In the lab, AgI (P63mc) shows a volume of 34.03 Å³/atom (diffraction). Calculations on beta-AgI (P63mc) with CHGNet 0.3.0 (machine-learned potential) yield an atomic volume of 36.5 Å³/atom.
With optB88-vdW, we obtain for Cs2SnBr5Cl (I4mm, no. 107) an enthalpy of mixing ΔH_mix from the Fm-3m end members Cs2SnCl6 and Cs2SnBr6 of 3.639 meV/atom.
With PBEsol, we obtain for TiMoGe (P3m1, no. 156) a density of 7.429 g/cm^3, an average nearest-neighbor distance ⟨d_NN⟩ of 2.598 Å, a unit cell dimension a of 3.109 Å, a c of 5.779 Å and an average Ge-site bond length (6 nearest neighbors) of 2.632 Å.
Calculations on antifluorite Mg2Ge (Fm-3m) with LDA yield a frequency of the lowest Γ-point optical mode (negative values denote imaginary frequencies) of 221.6 cm⁻¹.